Simulation summary

## rhombohedral ordered Sn<sub>0.25</sub>Si<sub>0.75</sub> (R3m)
PBEsol results
remark: without LO-TO splitting
top optical phonon: 465 cm-1

## tetragonal O<sub>6</sub>RuSr<sub>2</sub>Ti (I4/m), using the Sr<sub>2</sub>ZrRuO<sub>6</sub> cell parameters
PBEsol results
density of states within about 0.2 eV of the Fermi level: 0.653 states/eV per atom
largest spin moment on one atom: 0.000 μB
spin polarisation near the Fermi level: -82.85 %

## rhombohedral ordered Si<sub>0.5</sub>Ge<sub>0.5</sub> (R-3m), (11-20)-plane biaxial strain: -1.5%, cell clamped out of plane
PBEsol results
calculated smallest direct gap: 0.875 eV

## hexagonal ordered W<sub>0.25</sub>Mo<sub>0.75</sub>N (P6<sub>3</sub>mc), under an applied pressure of 2.5 GPa
r2SCAN results
density of states within about 0.4 eV of the Fermi level: 0.367 states/eV per atom

## rhombohedral LaGaO3 (R-3c)
MACE-MPA-0 (machine-learned potential) results
shear modulus (Hill average): 79.79 GPa
Young's modulus (Hill average): 207.2 GPa
Poisson's ratio (Hill average): 0.298
longitudinal speed of sound in a polycrystal: 6.286 km/s
transverse speed of sound in a polycrystal: 3.370 km/s
elastic Debye temperature: 487.6 K

## GeSiCSn (Cm), +0.75% biaxial strain in the (001) plane
r2SCAN results
lattice constant a: 13.59 Å
lattice constant b: 3.147 Å
lattice constant c: 7.143 Å
density: 5.188 g/cm³
mean distance to the nearest neighbour: 2.091 Å
shortest distance from C to its first shell of neighbours: 1.803 Å

## HfTa3Si4 (Pm)
r2SCAN results
remark: doubtful: it includes the strain energy of another functional's geometry
energy of formation: -0.52 eV/atom

## rhombohedral N<sub>4</sub>Nb<sub>2</sub>TiZr (R3m), (0001) biaxial strain, ε = +2%
MS2 results
density of states within about 0.2 eV of the Fermi level: 0.404 states/eV per atom

## TaNbN2 (Imm2)
PBE results
volume: 10.9 Å³/atom

## rock-salt GaN
GFN1-xTB (tight binding) results
energy relative to the wurtzite structure: 381.6 meV/atom

## hexagonal Ir<sub>11</sub>Ni (P-6m2), uniaxial strain ∥ [1-100]: +1.2%
PBE results
density of states within about 0.4 eV of the Fermi level: 1.318 states/eV per atom
uniaxial stress, positive in tension: 5.518 GPa

## tetragonal O<sub>6</sub>Pb<sub>2</sub>SnZr (P4mm)
LDA results
energy of formation: -2.33 eV/atom

## CaMg2Bi2 (P-3m1)
r2SCAN results
bulk modulus: 38 GPa
measured: bulk modulus = 36 GPa (resonant ultrasound spectroscopy)

## ScAg2Mg (Fm-3m)
PET-OMAD-S (machine-learned potential) results
volume: 18.4 Å³/atom

## Bi2O3 (Fd-3m)
r²SCAN+D3(BJ) results
mean electron mass: 0.53 m_e

## TiSn2GeO8 (P-1)
MACE-MPA-0 (machine-learned potential) results
energy of formation: -2.12 eV/atom

## Mg2SbBr (R-3m)
PBEsol results
density of states within about 0.2 eV of the Fermi level: 0.053 states/eV per atom

## orthorhombic HfN<sub>4</sub>TiZr<sub>2</sub> (Imm2), (001) biaxial strain, ε = +0.75%
PBE results
longest distance from Ti to its first shell of neighbours: 2.233 Å
strain normal to the (001) plane: -0.400 %

## trigonal BaGaHSn (P3m1), using the SrGaSnH cell parameters
PW91 results
calculated smallest direct gap: 0.441 eV

## monoclinic N<sub>3</sub>NbTaZr (C2/c), uniaxial strain ∥ [001]: -0.5%
CHGNet 0.3.0 (machine-learned potential) results
energy relative to the unstrained cell: 0.079 meV/atom
uniaxial stress, positive in tension: -0.424 GPa

## orthorhombic BaO<sub>6</sub>SrZr<sub>2</sub> (Amm2), (001) biaxial strain, ε = +1.5%
HSE06@PBE results
calculated smallest direct gap: 5.299 eV

## tetragonal ordered Zr<sub>0.2</sub>Hf<sub>0.8</sub>N (I4/m)
MACE-MPA-0 (machine-learned potential) results
elastic constant C44: 104.9 GPa
Poisson's ratio (Hill average): 0.299
longitudinal speed of sound in a polycrystal: 6.008 km/s
transverse speed of sound in a polycrystal: 3.219 km/s
elastic Debye temperature: 470.6 K

## cubic Cl<sub>6</sub>Cs<sub>2</sub>Pt (Fm-3m), uniaxial strain ∥ [001]: -0.75%
PBE results
static permittivity: 6.0

## tetragonal KLaMn<sub>2</sub>O<sub>6</sub> (P4/mmm), nonmagnetic calculation
PBE results
density of states within about 0.2 eV of the Fermi level: 0.747 states/eV per atom

## trigonal CdHgSSe (P3m1)
PET-OMat-S (machine-learned potential) results
shear modulus (Hill average): 15.58 GPa
Young's modulus (Hill average): 42.05 GPa
elastic constant C11: 67.71 GPa
elastic constant C12: 38.49 GPa
elastic constant C13: 31.67 GPa
elastic constant C33: 78.91 GPa

## monoclinic GeN<sub>4</sub>Si<sub>2</sub> (Pm), (001) biaxial strain, ε = +2%
PBE results
longest distance from Si to its first shell of neighbours: 1.800 Å
strain normal to the (001) plane: -1.428 %

## LiRh (P-6m2)
PBE results
density of states within about 0.2 eV of the Fermi level: 0.886 states/eV per atom
Drude plasma energy (mean over directions): 6.991 eV
Drude plasma energy (in the basal plane): 8.547 eV
resistivity times mean free path, ρλ (mean over directions): 7.382 10⁻¹⁶ Ω m²
resistivity times mean free path, ρλ (in the basal plane): 4.942 10⁻¹⁶ Ω m²
resistivity times mean free path, ρλ (along c): 581.9 10⁻¹⁶ Ω m²

## BiSbO4 (Cmmm), +0.8% biaxial strain in the (001) plane
PBEsol results
longest distance from Bi to its first shell of neighbours: 2.410 Å
strain normal to the (001) plane: -0.573 %

## monoclinic Ni<sub>2</sub>O<sub>14</sub>Sn<sub>4</sub>Sr<sub>3</sub> (C2)
r2SCAN results
net moment: 0.09 μB/atom

## rock-salt AgF
PBE+D3 results
mean Fermi velocity: 2.018 10⁵ m/s
elastic constant C11: 70.64 GPa
elastic constant C12: 57.10 GPa
elastic constant C44: 0.11 GPa

## diamond cubic Si (Fd-3m)
PBEsol results
calculated smallest direct gap: 2.518 eV
measured: smallest direct gap = 3.5 eV (approximate value)

## L12 MgAg3 (Pm-3m), +1.5% biaxial strain in the (001) plane
TPSS results
volume: 17.6 Å³/atom
measured: unstrained MgAg3 (Pm-3m): volume = 17.34 Å³/atom (diffraction)